Calculated properties

[DFT-LDA] Cs4Ba3Na5 (space group Amm2): calculated VBM–CBM gap = 0.00 eV
[HSE06@PBE] SnGeSi₂O₈ (space group P1̄): calculated VBM–CBM gap = 4.40 eV
[HSEsol] TiGe2O6 (space group C2): calculated VBM–CBM gap = 5.93 eV
[PBE0@PBE] Bi₂Te₃ (space group R3̄m): calculated VBM–CBM gap = 0.97 eV [experiment: band gap 0.13 eV (rhombohedral tetradymite, earlier experiments)]
[HSE] CuInTe₂ (space group P4̄m2), 2D sheet, 3-layer-thick film: calculated VBM–CBM gap = 1.08 eV [experiment: bulk CuInTe2 (I-42d): band gap 1.06 eV]
[GGA-PBE] LaTiTaO₆ (space group P312): calculated VBM–CBM gap = 3.46 eV
[HSE06@PBE] RbLiF2 (space group C2/c), (001) surface, 11.6 Å film: calculated VBM–CBM gap = 7.08 eV
[HSE06@PBE] SnO₂ (0001) surface (space group P3₂21), 6.3 Å thin film: calculated VBM–CBM gap = 2.95 eV [experiment: SnO2 (phase not stated): band gap 3.5 eV (approximate value, undoped n-type)]
[LAK] BaSnPCl (space group R3m): calculated VBM–CBM gap = 1.47 eV
[HSE06@PBE] SnPtS4 (space group P2/m), sheet, 1 layer: calculated VBM–CBM gap = 2.05 eV
[PBE+D3(BJ)] rhombohedral perovskite BiAlO₃ (112̄0) surface, 10.8 Å thin film: calculated VBM–CBM gap = 2.37 eV
[PBE0@PBE] SnSiO4 (space group Cmmm): calculated VBM–CBM gap = 5.15 eV
[GGA-PBEsol] LiAgTaNbO₆ (space group R3): calculated VBM–CBM gap = 2.12 eV
[GLLB-SC] SnSi₂ (space group C2/m): calculated VBM–CBM gap = 0.62 eV
[SCAN] ordered Li₂Se₀.₅S₀.₅ (space group P4/mmm): calculated VBM–CBM gap = 3.47 eV
[HSE06@PBE] scheelite-type PbWO₄ (001) surface (space group I4₁/a), 8.7 Å thin film: calculated VBM–CBM gap = 4.00 eV [experiment: bulk PbWO4 (I41/a): optical gap 4.3 eV (exciton peak from polarized reflectivity)]
[GGA-PBE] ScTlSe₂ (112̄0) surface (space group R3̄m), 7.8 Å thin film: calculated VBM–CBM gap = 1.31 eV
[GGA-PBEsol] TiW3Ge8 (space group Pm): calculated VBM–CBM gap = 0.00 eV
[HSE06@PBE] CdZnSe2 (space group P3m1), (11-20) surface, 4.1 Å film: calculated VBM–CBM gap = 3.37 eV [experiment: bulk CdZnSe2 (alloy, F-43m): band gap 2.1 eV (experimental value quoted from Adachi's 2009 compilation)]
[GGA-PBE] Sr₂AuC (space group Cmcm): calculated VBM–CBM gap = 0.00 eV
[GGA-PBE] CSi₅ (space group C2/m): calculated VBM–CBM gap = 0.00 eV
[GGA-PBEsol] Sn₂SiGeO₈ (space group Imm2): calculated VBM–CBM gap = 1.64 eV
[HSE06@PBE] WSeTe (space group P3̄m1), 2D sheet, 4-layer-thick film: calculated VBM–CBM gap = 1.16 eV
[HSEsol] CuPt-ordered In₀.₅Ga₀.₅As (112̄0) surface (space group R3m), 8.4 Å thin film: calculated VBM–CBM gap = 1.51 eV [experiment: In0.5Ga0.5As (alloy): band gap 0.8 eV (polycrystal, 100 K, direct, n = 5e16 to 2.5e18 cm-3, photoconductivity)]